Calculated properties

Q: What does r²SCAN0 give for Nd10OSe14 (I41/acd)?
A: The lattice parameter a is 15.689 angstrom and the lattice parameter c is 20.759 angstrom.
As measured, it has a = 15.598, c = 20.629 Å (293 K, diffraction).